DFT results

With HSE03, we obtain for ordered AlP0.8Sb0.2 (R3m) (-0.75% [0001] uniaxial strain) a calculated direct gap E_g,dir of 1.262 eV.
Calculations on ZrS2O6 (P-3m1) with HSE06+D3(BJ) yield a calculated energy band gap of 5.13 eV.
With DFT (r2SCAN), we obtain for Co3CuPtNi3 (Fmmm) a mass per unit volume of 10.98 g cm⁻³, a mean nearest-neighbour distance of 2.487 angstrom, an a-axis length of 7.315 angstrom, a b-axis lattice constant of 7.361 angstrom, a lattice parameter c of 13.74 angstrom and a mean bond length between the Cu site and its 12 nearest neighbours of 2.526 angstrom.
With DFT (r2SCAN), we obtain for In4SnC2S (P-6m2) an E_form of 0.44 eV per atom.
Calculations on IrSn4 (P3_121) with PET-OMat-S (machine-learned potential) yield a V/N of 24.0 Å³ per atom. As measured, IrSn4 (I41/acd) has a volume of 22.66 Å³/atom (diffraction).
Calculations on InSbSeTe2 (C2) with DFT-PBEsol yield an E_form of -0.14 eV per atom.
Calculations on MnRh2In (P4/mmm) (-2% isotropic strain within the (001) plane) with rMS-RPBEl yield a near-Fermi-level density of states (DOS, window half-width ≈ 0.2 eV) of 0.611 states/eV per atom, a ⟨v_F⟩ of 2.896 10⁵ m/s, a spin polarisation of the electronic states near the Fermi level of 66.92 % and a largest local magnetic moment (spin contribution) of 3.848 μ_B.
With DFT (LDA), we obtain for W2TiMoTe8 (P3m1) (-0.8% [1-100] uniaxial strain) a calculated energy band gap of 0.00 eV.